First-principles data

Formula & Symmetry & Case & experiment & Theory & Remark & Result \\
\hline
MgCdTe2 & R3m, No. 160 & (0001) in-plane biaxial strain of -3%, no out-of-plane cell relaxation & - & GLLB-SC & - & electron effective mass 0.15 m0 \\
NaSbTe2 & R-3m, No. 166 & - & NaSbTe2 (alloy, Fm-3m): band gap = 0.47 eV & BLYP & - & calculated electronic band gap 0.7 eV \\
Hf3Cu4Ga2 & P-62m & - & - & DFT-LDA & - & volume per atom 15 Å3/atom \\
tungsten trioxide (WO3) & R-3c, No. 167 & - & WO3 (P21/c): density = 7.27 g/cm³ & GGA-PBE & - & calculated density 6.851 g/cm³; average nearest-neighbor distance 1.917 Å; lattice parameter a 5.413 Å; length of lattice vector c 13.29 Å; mean bond length between the W site and its 6 nearest neighbours 1.917 Å \\
ZnSnSb2 & I-42d & +0.8% uniaxial strain along [001] & - & GGA-PBEsol & - & volume per atom 31 Å3/atom \\
ZrWSe5 & I4mm, No. 107 & under an applied pressure of 1.5 GPa & - & GGA-PBE & - & volume per atom 40 Å3/atom \\
Cu2ZnGeTe4 & I-42m & +2% biaxial strain in the (100) plane, other dimensions held & - & r²SCAN & - & average nearest-neighbor distance 2.614 Å; minimum first-shell coordination distance d_min of Te 2.588 Å; longest Te–neighbour distance in the first coordination sphere 2.704 Å \\
stannite-type copper cadmium tin selenide & - & -2.4% (001) biaxial strain & unstrained Cu2CdSnSe4 (I-42m): volume = 24.26 Å³/atom (diffraction) & PET-OMAD-S (machine-learned potential) & - & volume per atom 24 Å3/atom \\
Rb2PbSnI6 & P4/mmm, No. 123 & - & - & PET-MAD-S 1.6 (machine-learned potential) & - & formation energy per atom -1.2 eV/atom \\
Pt2CuAl & P4/mmm, No. 123 & +1.2% uniaxial strain parallel to [001] & - & DFT-LDA & - & density of states N(E) averaged over approximately E_F ± 0.2 eV 0.192 states/eV per atom; Fermi-surface average of v_F 5.799 10⁵ m/s; E_strained − E_unstrained 0.956 meV/atom; axial stress under uniaxial loading (tensile positive) 1.730 GPa \\
SnZnSeTe & Pm & - & - & DFT-LDA & doubtful: it includes the strain energy of another functional's geometry & formation energy per atom -0.3 eV/atom \\
Zr2PtAg & P4/mmm, No. 123 & - & - & GGA-PBEsol & - & wavenumber of the lowest-lying optical phonon at the Brillouin zone centre (negative if imaginary) 63.93 cm-1 \\
delta-vanadium nitride & - & - & - & GGA-PBE & - & density of states N(E) averaged over approximately E_F ± 0.2 eV 0.874 states/eV per atom \\
NbMoC2 & Pmm2, No. 25 & +0.5% (001) biaxial strain & - & CHGNet 0.3.0 (machine-learned potential) & - & E_strained − E_unstrained 0.649 meV/atom; mean in-plane normal stress in the tension-positive convention 1.831 GPa \\
CdSc2O4 & R3m & - & - & MACE-MPA-0 (machine-learned potential) & - & second-order elastic constant C44 13.52 GPa; Poisson's ratio from the Hill-averaged bulk and shear moduli 0.376; longitudinal sound velocity v_l (polycrystalline) 5.511 km s⁻¹; transverse sound velocity v_t of the polycrystalline aggregate 2.456 km s⁻¹; Debye temperature derived from elastic moduli 343.4 K \\
PdPtNi6 & Pmm2, No. 25 & collinear AFM, moments changing sign from one (100) plane to the next & - & r²SCAN & - & density of states N(E) averaged over approximately E_F ± 0.2 eV 1.703 states/eV per atom; spin polarization near E_F 0.98 %; largest single-site spin moment (m_max) 0.758 Bohr magnetons \\
lead palladium oxide (PbPdO2) & Imma, No. 74 & +0.75% uniaxial strain parallel to [001] & PbPdO2 (Imma): a = 5.46 Å (powder XRD, on the paper's own axes) & GGA-PBE & - & lattice parameter a 5.517 Å; length of lattice vector b 9.558 Å; length of lattice vector c 4.811 Å; calculated density 9.049 g/cm³; average nearest-neighbor distance 2.141 Å; minimum first-shell coordination distance d_min of O 2.061 Å \\
Co3Cu2 & P3m1, No. 156 & +2% (0001) biaxial strain & - & PET-OMat-S (machine-learned potential) & - & E_strained − E_unstrained 9.336 meV/atom; mean in-plane normal stress in the tension-positive convention 6.435 GPa \\
B2 PdLi & - & - & - & r²SCAN & without LO-TO splitting & ω_max(Γ) 383 cm-1 \\
magnesium thioaluminate (MgAl2S4) & Pnma, No. 62 & +0.75% (010) biaxial strain & - & GGA-PBEsol & - & E_strained − E_unstrained 0.918 meV/atom; mean in-plane normal stress in the tension-positive convention 1.070 GPa \\
Ga2SeS & P-6m2, No. 187 & +2% uniaxial deformation along [1-100], cell otherwise fixed & - & HSE06@PBE & - & calculated electronic band gap 1.6 eV \\
B2 AuMn & Pm-3m, No. 221 & - & a = 3.255 Å (β, CsCl type) & GGA-PBE & not the ground state & calculated density 12.57 g/cm³; average nearest-neighbor distance 2.786 Å; lattice parameter a 3.217 Å; mean bond length between the Mn site and its 8 nearest neighbours 2.786 Å \\
Pt2PdNiSi4 & Pm, No. 6 & +2% (001) biaxial strain & - & GGA-PBEsol & - & lattice parameter a 5.550 Å; length of lattice vector b 3.579 Å; length of lattice vector c 5.773 Å; calculated density 9.668 g/cm³; average nearest-neighbor distance 2.377 Å; minimum first-shell coordination distance d_min of Si 2.342 Å \\
rock-salt vanadium carbide & Fm-3m, No. 225 & - & volume = 9.14 Å³/atom (diffraction) & rev-vdW-DF2 & - & volume per atom 9 Å3/atom \\